Calculated properties

Calculations on ZnRuLaSr3O8 (Amm2, #38) with TM yield a highest spin moment of any atom of 1.914 μ_B.
With rev-vdW-DF2, we obtain for H2MnO2 (C2/m, #12) (-1% (001) biaxial strain) a highest spin moment of any atom of 4.462 μ_B, a strain energy of 1.000 meV atom⁻¹ and a ⟨σ∥⟩ (tension positive) of -1.596 GPa. When unstrained H2MnO2 (trigonal, P-3m1) is measured, the ordered moment is 4.9 μB (for Mn, 4.2 K).
Calculations on plutonium(III) oxysulfide (Pu2O2S) (P-3m1, #164) (+0.8% uniaxial deformation along [0001]) with HSE06 yield a highest spin moment of any atom of 4.955 μ_B, a strain energy of 0.470 meV atom⁻¹ and a tension-positive uniaxial stress of 1.076 GPa.
With r2SCAN, we obtain for Mn3MgSe2Te2 (P3m1, #156) (keeping the MgZn3Se2Te2 lattice) a highest spin moment of any atom of 4.467 μ_B.
Calculations on CrCsSb2S7 (C2, #5) (parallel spin alignment) with SCAN0 yield a highest spin moment of any atom of 2.979 μ_B.
With HSE06+D3(BJ), we obtain for VTiHfTe6 (P3m1, #156) (+1.6% (0001) biaxial strain) a highest spin moment of any atom of 1.958 μ_B.
Calculations on SrMnSn (P4/nmm) with r2SCAN yield a highest spin moment of any atom of 4.145 μ_B.
Calculations on RbKNaCuF6 (F-43m) with PBEsol+SOC yield a highest spin moment of any atom of 1.075 μ_B and a largest single-atom μ_orb (magnitude) of 0.095 μ_B.
Calculations on Zr2VS4Te2 (Cm) (+1.5% shear strain between [010] and [001]) with HSE06+D3(BJ) yield a highest spin moment of any atom of 1.808 μ_B.
With r2SCAN, we obtain for Co3MnGe2O8 (Imma, #74) a highest spin moment of any atom of 4.500 μ_B.
With OFR2, we obtain for MnCa2O3 (Immm, #71) (+3.6% uniaxial deformation along [010]) a highest spin moment of any atom of 4.426 μ_B.
With vdW-DF-C09, we obtain for lanthanum orthoferrite (LaFeO3) (Imma, #74) a highest spin moment of any atom of 3.584 μ_B. Measurements on LaFeO3 (Pnma) find an ordered moment of 3.77 μB (powder, for Fe, time-of-flight neutron diffraction).
With r2SCAN+D4, we obtain for C6H8Cl6Cu2N4 (P-1, #2) ((001) plane strained biaxially by -2.4%, remaining dimensions unchanged) (remark: not the ground state) a highest spin moment of any atom of 0.580 μ_B.
With HSE06, we obtain for Fe4PbAs10O22 (P-1, #2) (+0.5% (001) biaxial strain) (remark: not the ground state) a highest spin moment of any atom of 4.205 μ_B.
With PBEsol, we obtain for MoZrHfO6 (Cm, #8) a highest spin moment of any atom of 1.615 μ_B.
With HSE06, we obtain for neodymium disulfide (NdS2) (P2_1/c, #14) a highest spin moment of any atom of 2.843 μ_B.
Calculations on Ga3Ni10Eu (Fmm2, #42) with PBE+U yield a highest spin moment of any atom of 6.690 μ_B.
With HSE06, we obtain for Cu3SrSi4O12 (Im-3, #204) a highest spin moment of any atom of 0.739 μ_B.
With HSE06, we obtain for CoBaS2O8 (R-3, #148) a highest spin moment of any atom of 2.768 μ_B.
With AM05, we obtain for Rb2NiF4 (I4/mmm) (spins parallel) a highest spin moment of any atom of 1.653 μ_B.
Calculations on V4Nb2MoWSe16 (Amm2) with BEEF-vdW yield a highest spin moment of any atom of 1.055 μ_B.
With WC, we obtain for CrVO2 (R-3m, #166) (magnetic ordering: UUD) a highest spin moment of any atom of 2.352 μ_B and a relative energy (ferromagnetic start = 0) of -226.2 meV per Cr atom.
With PBEsol+SOC, we obtain for La2GdO4Cl (P4/mmm, #123) a highest spin moment of any atom of 6.733 μ_B and a largest single-atom μ_orb (magnitude) of 0.017 μ_B.
With PBEsol, we obtain for Gd3AsO7 (C222_1, #20) a highest spin moment of any atom of 6.774 μ_B.